Cs₃BO₃ (No. 55) by r²SCAN → volume 23 Å³/atom
K₂Pt₃O₄ (No. 166) by r²SCAN → volume 19 Å³/atom
Ca₂BiVO₆ (No. 36) by r²SCAN → volume 15 Å³/atom
B1 CdS by HSE06+D3 → volume 19 Å³/atom [lab value: CdS (F-43m): volume = 24.81 Å³/atom (diffraction)]
ScH₃ (No. 223) by r²SCAN → volume 7 Å³/atom
Li₂₈Te₁₇ (No. 217) by HSE06 → volume 24 Å³/atom
Ca₂SbI (No. 166) by r²SCAN+rVV10 → volume 34 Å³/atom
CaBiO₂Br (No. 11) by r²SCAN+rVV10 → volume 21 Å³/atom
K2MgFeF6 (Immm) by r²SCAN+U → volume 13 Å³/atom
SiO₂ (No. 148) by r²SCAN → volume 18 Å³/atom [lab value: SiO2 (P3221): volume = 12.56 Å³/atom (diffraction)]
La3NiN (Pnma) by r²SCAN → volume 24 Å³/atom
TiPtGa (No. 194) by r²SCAN+rVV10 → volume 15 Å³/atom